Experiment gives BaCd2As2 (P-3m1) a thermal conductivity of 2.83 W/(m K) (polycrystal, 295 K, laser flash). Calculations on CaAl2Si2-type BaCd₂As₂ with Slack's formula on r²SCAN+rVV10's elastic constants yield a κ_L (Slack, 300 K) of 6.6 W/(m·K). With Slack's formula on r²SCAN+rVV10's elastic constants, we obtain for CsZn₂(BO₃)F₂ (cesium zinc borate fluoride) (space group R32, No. 155) a κ_L (Slack, 300 K) of 0.9 W/(m·K). With Slack's formula on r²SCAN's elastic constants, we obtain for K2HgBr4 (space group Fd-3m) a κ_L (Slack, 300 K) of 0.1 W/(m·K). Calculations on the rubidium lutetium tantalum oxide RbLu₂TaO₆ (space group P2₁, No. 4) with Slack's formula on PBEsol's elastic constants yield a κ_L (Slack, 300 K) of 6.0 W/(m·K).